compound & symmetry & experiment & method & result \\
\hline
Ca$_2$Ni$_3$Ge$_2$Si$_2$ & P-4m2, no. 115 & - & DFT-r2SCAN & ρ$_{calc}$ 4.94 g/cc; energy relative to the most stable decomposition products 81 meV atom⁻¹; cohesive energy 4.45 eV per atom; DOS at the Fermi level 0.51 per eV per atom \\
Rb2CrHf2O6 & C2/m & - & DFT-r2SCAN & theoretical E$_g$ 1.75 eV \\
Ca3WO6 & R-3 & - & r2SCAN+U & ρ$_{calc}$ 4.79 g/cc \\
Ni3In & Pm-3m & - & DFT-r2SCAN & average volume per atom 12.7 Å³ per atom \\
LiY$_2$CuSe$_4$ & Pm, no. 6 & - & DFT-HSE06 & theoretical minimum direct energy gap 2.47 eV; ρ$_{calc}$ 4.86 g/cc; energy relative to the most stable decomposition products 17 meV atom⁻¹ \\
GdAu & Pnma, no. 62 & - & DFT-r2SCAN & net magnetization 0.00 μB/atom \\
La$_3$WN$_5$ & P6$_3$mc, no. 186 & - & DFT-r2SCAN & theoretical minimum direct energy gap 1.22 eV \\
NaLuS$_2$ & R-3m, no. 166 & volume = 21.49 Å³/atom (293 K, diffraction) & HSEsol & average volume per atom 21.2 Å³ per atom \\
La$_4$Y$_7$Mg$_7$Cu$_2$ & P4mm, no. 99 & - & DFT-r2SCAN & ρ$_{calc}$ 4.40 g/cc; energy relative to the most stable decomposition products 28 meV atom⁻¹; cohesive energy 3.32 eV per atom; DOS at the Fermi level 0.81 per eV per atom \\
W3Te2S4 & Cm & - & DFT-HSE06 & theoretical E$_g$ 1.18 eV \\
LiH & R3m, no. 160 & - & DFT-PBE & theoretical minimum direct energy gap 4.29 eV \\
CrVO4-type TiPO$_4$ & - & bulk modulus = 72 GPa (single crystal, room-temperature X-ray diffraction under pressure) & r2SCAN+U & bulk modulus B$_0$ 106 GPa \\
KTl$_4$Te$_3$ & I4/mcm, no. 140 & - & r2SCAN+rVV10 & ρ$_{calc}$ 7.88 g/cc; cohesive energy 2.70 eV per atom; DOS at the Fermi level 0.643 per eV per atom \\
BaAgSi & Immm, no. 71 & - & DFT-r2SCAN & net magnetization 0.00 μB/atom \\
Mn2Co4SnSb & I41/amd & Co2MnSn0.5Sb0.5 (alloy, Fm-3m): saturation moment per atom = 1.315 μB (5 K, SQUID) & DFT-PBE & largest site-resolved magnetic moment 3.29 μB; saturation magnetisation μ_0M_s 1.19 T; absolute value of the spin polarization at E$_F$ 100 %; lowest energy among non-FM spin configurations, referenced to FM 138 meV per magnetic atom \\
K$_2$Pd$_3$S$_4$ & Fddd, no. 70 & - & r2SCAN+rVV10 & formation enthalpy -0.83 eV per atom \\